Calculated properties

crystal, symmetry, system, expt., theory, ΔEf [eV per atom]
W2B, "I4/mcm, tetragonal", -, "formation enthalpy = -66.9 kJ/mol (tetragonal, 298 K)", r2SCAN meta-GGA, -0.3
Pt3In7, "Im-3m, cubic", -, -, r2SCAN meta-GGA, -0.5
ZrAuGa, P-6m2, -, -, r2SCAN meta-GGA, -0.7
SrNi9P5, "P6_3/mmc, hexagonal", -, -, r2SCAN meta-GGA, -0.7
TiTe3, "P2_1/m, monoclinic", -, -, r2SCAN+rVV10, -0.6
EuOsSi2, "P2_1/m, monoclinic", -, -, r2SCAN meta-GGA, -0.7
ordered Cd0.25Zn0.75Se, "P-43m, cubic", -, -, r2SCAN meta-GGA, -0.8
Zr2CuGa3, Cm, -, -, r2SCAN meta-GGA, -0.6
BaCu2S2, "I4_1/amd, tetragonal", -, -, r2SCAN meta-GGA, -1.1
Mg3TeO6, "R-3, rhombohedral", -, -, r2SCAN meta-GGA, -2.3
TiNb3C4, "Pm-3m, cubic", -, -, r2SCAN meta-GGA, -0.7
La3Mg7Ga4, "C2/m, monoclinic", -, -, r2SCAN meta-GGA, -0.4
V5Se4, I4/m, no spin, -, r2SCAN meta-GGA, -0.7
La2Zr2O7, "Fd-3m, cubic", -, "formation enthalpy = -4102 kJ/mol, or -3.865 eV/atom (powder, 298 K, high-temperature oxide melt drop solution calorimetry)", r2SCAN meta-GGA, -3.8
Cs2GeO2Se, "Pbcm, orthorhombic", -, -, r2SCAN+rVV10, -1.6
α-YSF, P4/nmm, -, -, r2SCAN+rVV10, -3.4
Zr4MnCu, "P4/mcc, tetragonal", -, -, r2SCAN meta-GGA, -0.1
C40 TaSi2, "P6_422, hexagonal", -, "formation enthalpy = -27.9 kcal/mol, or -0.403 eV/atom (298 K)", r2SCAN meta-GGA, -0.5
BaSb2O6, P-31m, -, -, r2SCAN meta-GGA, -2.1
Sc2Fe3Si, "P6_3/mmc, hexagonal", -, -, r2SCAN meta-GGA, -0.4
FeB-type TiB, -, -, "formation enthalpy = -160 kJ/mol, or -0.829 eV/atom (298 K)", r2SCAN meta-GGA, -0.9
ZrPtGa, "P-62c, hexagonal", -, -, r2SCAN meta-GGA, -1.1
TiNb2C2, R-3m, -, -, r2SCAN meta-GGA, -0.8
chalcopyrite BeSiAs2, -, -, -, r2SCAN+rVV10, -0.3
Ti5VC3, "C2/m, monoclinic", -, -, r2SCAN meta-GGA, -0.7
Ni2CrS4, "Imma, orthorhombic", -, -, r2SCAN+rVV10, -0.7
V3Sn, Cmcm, -, "V3Sn (cubic, Pm-3n): formation enthalpy = -66.9 kJ/mol (298 K)", r2SCAN meta-GGA, -0.1
brannerite-type ZnV2O6, C2/m, -, -, r2SCAN meta-GGA, -2.3
ScTa2C3, "Immm, orthorhombic", -, -, r2SCAN meta-GGA, -0.8
ScTi4N5, "C2/m, monoclinic", -, -, r2SCAN meta-GGA, -2.0
Fe5Ir3, "Cmmm, orthorhombic", -, -, r2SCAN meta-GGA, -0.2
HfZn5, "F-43m, cubic", -, -, r2SCAN meta-GGA, 0.0